Calculated properties

Cd6HgTe7 in R3m was studied in DFT-LDA, where its conduction-band effective mass equals 0.04 m0.
AuInTe2 in P-6m2 (pressurized to 1 GPa) was studied in MACE-MPA-0 (machine-learned potential), where its mean atomic volume equals 36.0 Å³ per atom.
AlBNP in P-6m2 (biaxial ε∥ = -2.4%, (0001) plane) was studied in HSE06@PBE, where its computed min. direct gap equals 1.370 eV.
Within CHGNet 0.3.0 (machine-learned potential), Hf4C3N in Pm-3m (biaxial ε∥ = +0.8%, (001) plane) is found to have a mean atomic volume of 12.4 Å³ per atom.
In the lab, Li (Im-3m) shows a Poisson's ratio of 0.36 (bcc). Within GGA-PBEsol, Li in Im-3m (started as bcc) is found to have a VRH Poisson's ratio of 0.360.
Within PET-MAD-S 1.6+D3(BJ) (machine-learned potential), CdI2-type magnesium bromide in P-3m1 (biaxial ε∥ = -1%, (0001) plane) is found to have a total energy per atom referenced to zero strain of 1.123 meV/atom and a half-trace of the in-plane stress tensor (compression negative) of -0.710 GPa.
GaAl3 in C2/m (+3% biaxial strain in the (001) plane, other dimensions held) was studied in GGA-PBE, where its mean nearest-neighbor separation equals 2.878 angstrom, its shortest Al–neighbor distance in the first coordination shell equals 2.873 angstrom and its longest Al–neighbour distance in the first coordination sphere equals 3.024 angstrom.
L21 MnFe2Al (at the lattice parameters of MnFe2Si) was studied in GGA-PBEsol (remark: doubtful), where its mean density of states in a window of roughly ±0.2 eV centred on EF equals 0.435 states/eV per atom and its spin polarization P close to the Fermi level equals 83.88 %.
ZrTiSe4 in I-4m2 was studied in GGA-PBE, where its mean density of states in a window of roughly ±0.2 eV centred on EF equals 0.236 states/eV per atom.
Within GGA-PBE, CoNiGe2 in Pmn21 (biaxial ε∥ = -2%, (001) plane) is found to have a mean atomic volume of 13.2 Å³ per atom.
Within GW (G₀W₀@PBEsol), SnGeSSe in Pm is found to have a computed min. direct gap of 1.257 eV.
ScIn2GaN4 in P3m1 (pressurized to 2.5 GPa) was studied in GGA-PBE, where its dilatation ΔV/V equals -1.782 %.
Within PBEsol+SOC, ZrMo5N6 in C2/m is found to have a mean density of states in a window of roughly ±0.4 eV centred on EF of 0.388 states/eV per atom.
As measured, Al0.5Ga1.5O3 (alloy, monoclinic beta, C2/m) has a band gap of 5.15 eV (film, XPS energy loss onset). Within DFT-LDA, Ga3AlO6 in R3 (+3.6% uniaxial strain along [11-20], other dimensions held) is found to have a computed band-gap energy of 2.76 eV.
Experiment gives unstrained Sb2Te3 (R-3m) a highest zone-centre phonon of 166.4 cm⁻¹ (Raman). Sb2Te3 in R-3m (-4.5% biaxial strain in the (0001) plane, other dimensions held) was studied in PBE+D3(BJ) (remark: without LO-TO splitting), where its highest phonon wavenumber at q = 0 (without LO–TO splitting) equals 184 1/cm.
Within r2SCANh, SnAsF in F-43m (pressurized to 6 GPa) (remark: doubtful: the run may have ended in a false, metastable or unconverged electronic or spin state) is found to have a computed min. direct gap of 0.257 eV.
Experiment gives TaB2 (P6/mmm) a formation enthalpy of -209.3 kJ/mol (298 K). AlB2-type tantalum diboride was studied in GGA-PBEsol, where its formation enthalpy equals -0.71 eV/atom.
ScInN2 in P3m1 (+1.5% biaxial strain in the (0001) plane, other dimensions held) was studied in B3LYP, where its computed min. direct gap equals 2.809 eV.
MgZnS2 in Cm (biaxial ε∥ = +1.2%, (001) plane) was studied in r2SCAN meta-GGA, where its mean atomic volume equals 21.4 Å³ per atom.
Nb5As6 in P63/mcm was studied in DFT-LDA (remark: doubtful: it includes the strain energy of another functional's geometry), where its formation enthalpy equals -0.41 eV/atom.
Mn2FeTe3 in R-3c (biaxial ε∥ = +3%, (0001) plane) was studied in PET-OMat-S (machine-learned potential), where its total energy per atom referenced to zero strain equals 11.46 meV/atom and its half-trace of the in-plane stress tensor (compression negative) equals 2.776 GPa.
Within GGA-PBE, TaAg in Cmmm is found to have a mean density of states in a window of roughly ±0.2 eV centred on EF of 0.686 states/eV per atom and a mean Fermi speed of 5.595 10⁵ m/s.
HfZr2TiSe8 in R3m (pressurized to 4 GPa) was studied in GGA-PBEsol, where its mean density of states in a window of roughly ±0.4 eV centred on EF equals 0.412 states/eV per atom.
Measurements on LaAlO3 (rhombohedral perovskite, R-3c) find a density of 6.51 g/cm³. LaAlO3 (lanthanum aluminate) in I4/mcm was studied in GGA-PBEsol, where its unit-cell edge length a equals 5.329 angstrom, its lattice parameter c equals 7.593 angstrom, its ρ_calc equals 6.588 g/cm3, its mean nearest-neighbor separation equals 2.022 angstrom and its shortest Al–X distance (X any atom) equals 1.898 angstrom.